{"compound": "UThP2", "space_group": "No. 166", "method": "DFT (PBE)", "V/N [Å³/atom]": 23.4}
{"compound": "UO", "space_group": "No. 166", "method": "r2SCAN meta-GGA", "V/N [Å³/atom]": 14.5, "experimental value": "UO (Fm-3m): volume 14.89 Å³/atom (diffraction)"}
{"compound": "Sn3Ca5", "space_group": "No. 140", "system": "spin polarization neglected", "method": "r2SCAN meta-GGA", "V/N [Å³/atom]": 30.7}
{"compound": "MnCoS2", "space_group": "No. 156", "method": "r2SCAN meta-GGA", "V/N [Å³/atom]": 19.6}
{"compound": "fresnoite-type V3Rb2O8", "method": "r2SCAN+U", "V/N [Å³/atom]": 17.1}
{"compound": "Mg3Ni4O8", "space_group": "R-3m", "method": "r2SCAN meta-GGA", "V/N [Å³/atom]": 9.5}
{"compound": "NaLi2Zn3P3", "space_group": "R3m", "method": "r2SCAN meta-GGA", "V/N [Å³/atom]": 15.9}
{"compound": "Rb2CrCl5", "space_group": "I4mm", "method": "r2SCAN+rVV10", "V/N [Å³/atom]": 29.5}
{"compound": "ZrMn11Si16O48", "space_group": "No. 21", "method": "r2SCAN+U+rVV10", "V/N [Å³/atom]": 10.5}
{"compound": "Ru3Ti3SiP2", "space_group": "No. 189", "method": "DFT (PBE)", "V/N [Å³/atom]": 14.0}
{"compound": "Sn2Mg3LiNa", "space_group": "No. 46", "method": "r2SCAN meta-GGA", "V/N [Å³/atom]": 23.6}
{"compound": "Cd2P3I", "space_group": "No. 15", "method": "r2SCAN+D4", "V/N [Å³/atom]": 23.9, "experimental value": "Cd2P3I (Cc): volume 23.74 Å³/atom (diffraction)"}
{"compound": "Th2O2Se", "space_group": "No. 164", "method": "r2SCAN meta-GGA", "V/N [Å³/atom]": 19.8}
{"compound": "Ba2NdBiO6", "space_group": "P21/c", "method": "r2SCAN meta-GGA", "V/N [Å³/atom]": 16.7}
{"compound": "MoPt2-type Pt2W", "method": "r2SCAN meta-GGA", "V/N [Å³/atom]": 15.2}
{"compound": "Au3KO2", "space_group": "No. 164", "method": "rev-vdW-DF2", "V/N [Å³/atom]": 22.8}